HSE06 gives the (110) chalcopyrite lithium indium telluride surface (I-42d) (d$_{slab}$ = 4.6 Å) an ionization potential (IP) of 6.09 eV.

revTPSS gives an atomically thin sheet of Ge$_4$SSe$_3$ an ionization potential (IP) of 4.29 eV.

PBE gives the (110) lithium metaborate surface (I-42d) (d$_{slab}$ = 8.9 Å) an ionization potential (IP) of 6.51 eV.

LDA predicts that the (010) orthorhombic cesium lead tribromide surface (d$_{slab}$ = 9.1 Å) has an ionization potential (IP) of 5.88 eV. Measurements on CsPbBr3 (Pnma) find an ionisation energy of 5.8 eV (film).